According to DFT-LDA, KNa2Au3SbAs (R3m) has an atomic volume of 23.3 A^3/atom.
Experimentally, MgNb2O6 (Pbcn) has a volume of 11.31 Å³/atom (diffraction). At the r²SCAN level, magnesium niobate (C2/m) shows an atomic volume of 12.4 A^3/atom.